Al(CO$_3$)(OH)·H$_2$O (Cc)
functional: DFT-HSE06
calculated least direct gap: 6.95 eV
density: 2.27 g/cm³
energy above competing phases: 25 meV/atom

Pb$_4$SeBr$_6$ (Imm2)
functional: DFT-HSE06
calculated least direct gap: 2.79 eV
measured: optical gap 1.6 eV (reflection spectra)

BaMgSi$_2$O$_6$ (I4/mmm), nonmagnetic calculation
functional: r2SCAN+rVV10
calculated least direct gap: 4.31 eV

Na2ZnCl4 (I-4)
functional: r2SCANh
calculated least direct gap: 5.96 eV
density: 2.05 g/cm³
energy above competing phases: 77 meV/atom

ordered Ba$_{0.5}$Sr$_{0.5}$Cu$_2$O$_2$ (I$\bar{4}$m2)
functional: DFT-r2SCAN
calculated least direct gap: 1.91 eV

ZnBeGe2N4 (Pm)
functional: r2SCANh
calculated least direct gap: 3.20 eV
density: 5.61 g/cm³

La$_2$MoO$_6$ (I$\bar{4}$2m)
functional: DFT-HSE06
calculated least direct gap: 5.30 eV
density: 5.26 g/cm³
energy above competing phases: 63 meV/atom
measured: band gap 3.65 eV (powder, absorption edge from reflection spectrum)

MgGeF$_6$ (Fm$\bar{3}$m)
functional: DFT-HSE06
calculated least direct gap: 8.37 eV

Tl$_4$BaSnTe$_4$ (R$\bar{3}$m)
functional: DFT-HSE06
calculated least direct gap: 1.04 eV

Na$_3$PS$_4$ (I$\bar{4}$2m)
functional: DFT-HSE06
calculated least direct gap: 3.43 eV
measured: Na3PS4 (P-421c): band gap 4.05 eV (powder, UV-vis diffuse reflectance)

ordered Ba$_{0.5}$Sr$_{0.5}$HfO$_3$ (P4$_2$/mcm)
functional: DFT-HSE06
calculated least direct gap: 5.50 eV

Li2MnO2 (P-3m1)
functional: r2SCAN+rVV10
calculated least direct gap: 2.94 eV

Ho$_2$(BF$_4$)$_3$F$_3$ (P6$_3$/mmc)
functional: DFT-HSE06
remark: 4f levels left out
calculated least direct gap: 8.98 eV

LiCoO2 (Fd-3m, cubic)
functional: DFT-HSE06
calculated least direct gap: 4.36 eV

Cs2CuHgF6 (I4/mmm)
functional: DFT-r2SCAN
calculated least direct gap: 1.83 eV

Rb$_2$Pt$_3$Te$_4$ (Fddd)
functional: DFT-HSE06
calculated least direct gap: 1.67 eV

Ca$_2$(CN$_2$)I$_2$ (C2/m)
functional: DFT-HSE06
calculated least direct gap: 4.99 eV

CoF2 (P-3m1)
functional: DFT-HSE06
calculated least direct gap: 5.08 eV

CrOI (Pmmn)
functional: DFT-PBE
calculated least direct gap: 0.65 eV

CdTe$_2$ (P$\bar{4}$2$_1$m)
functional: DFT-HSE06
calculated least direct gap: 1.84 eV

As2O3 (Fdd2)
functional: DFT-HSE06
calculated least direct gap: 4.84 eV
measured: As2O3 (monoclinic, P21/c): band gap 4.0 eV

Cs$_5$Sc$_2$Ga$_3$S$_{10}$ (C2/c)
functional: DFT-HSE06
calculated least direct gap: 3.98 eV
density: 3.16 g/cm³

SrCuF$_4$ (I4/mcm)
functional: r2SCAN+rVV10
calculated least direct gap: 2.57 eV

Be(OH)F (Ima2)
functional: DFT-HSE06
calculated least direct gap: 7.83 eV